DFT results

Calculations on Cs2AgBiI4Br2 (I4/mmm, tetragonal) with GGA-PBEsol yield a mean electron effective mass of 0.22 electron masses. Calculations on gallium-site titanium in Cu2ScGaO4 (P-3m1, trigonal) (1 in 4) with HSE (remark: doubtful: the step to a band edge, which was taken from another method's bands, may not hold here) yield a calculated widest gap near the Fermi level of 1.323 eV and a calculated gap between filled and empty levels of 1.323 eV. With MACE-MPA-0 (machine-learned potential), we obtain for Ga5AsSb4 (I-4) (remark: without LO-TO splitting) a highest zone-center phonon frequency of 221 cm⁻¹. Calculations on lead-site antimony (site 3 of 3) in MgPb3O4 (P4mm, tetragonal) (1 in 12) with rev-vdW-DF2 (remark: doubtful) yield a substitution energy of 0.51 eV. With PET-MAD-S 1.6 (machine-learned potential), we obtain for Ba3Ge2(1 0 0) (P4_32_12, tetragonal) (12.5 Å film) a surface energy of 0.61 J/m². Calculations on neutral antisite tantalum on the niobium sublattice in HfTa2NbC4 (Cmmm, orthorhombic) (32-atom cell, from the pure elements) with PET-OMAD-S (machine-learned potential) yield a formation energy of -0.16 eV. With rev-vdW-DF2, we obtain for cobalt(II) iodide (P-3m1, trigonal) a density of states within about 0.2 eV of the Fermi level of 0.837 states/eV per atom, a mean Fermi velocity of 2.423 10⁵ m/s, a spin polarisation near the Fermi level of 97.19 % and a largest spin moment on one atom of 0.909 μB. Calculations on BaSrTi2O6 (I4mm) with GGA-PBE yield a volume of 12.8 Å³ per atom. With GGA-PBE, we obtain for a (001) film of YbSi (about 8 Å thick, with Sb for the outermost Si) a density of states within about 0.2 eV of the Fermi level of 1.409 states/eV per atom. With GGA-PBE, we obtain for LuScPt2Bi2 (R3m, rhombohedral) a density of states within about 0.4 eV of the Fermi level of 0.105 states/eV per atom. With GGA-PBE, we obtain for bcc gold (remark: doubtful) a density of states within about 0.4 eV of the Fermi level of 0.281 states/eV per atom. Calculations on K4OI2(1 0 0) (I4/mmm, tetragonal) (10.7 Å film) with GGA-PBE yield a surface energy of 0.17 J/m². With PET-MAD-S 1.6 (machine-learned potential), we obtain for a neutral tellurium monovacancy in pyrite-type copper ditelluride (24-atom cell, Te-rich) a formation energy of 0.83 eV. With DFT-LDA, we obtain for LiIr (P-6m2, hexagonal) a volume of 12.7 Å³ per atom. As measured, LiIr (P-6m2) has a volume of 13.36 Å³/atom (diffraction). Calculations on the (001) surface of C49 TiSi2 (Cmcm) (5.4 Å film) with GGA-PBEsol (remark: doubtful) yield a density of states within about 0.2 eV of the Fermi level of 0.449 states/eV per atom. With PET-OMAD-S+D3(BJ) (machine-learned potential), we obtain for Sr2MgB2S6 (C2/m, monoclinic) a volume of 19.7 Å³ per atom.